Measurements on unstrained WS2 (P63/mmc) find a volume of 17.68 Å³/atom (diffraction). At the PBE+D3(BJ) level, tungsten disulfide (space group P6₃/mmc, no. 194) (+1% uniaxial strain along [11-20]) shows a mean atomic volume of 17.5 Å³/atom.

At the r2SCAN meta-GGA level, Ga3AlN4 (space group Cmmm) shows a lowest zone-centre optic mode frequency (negative when imaginary) of 168.5 1/cm.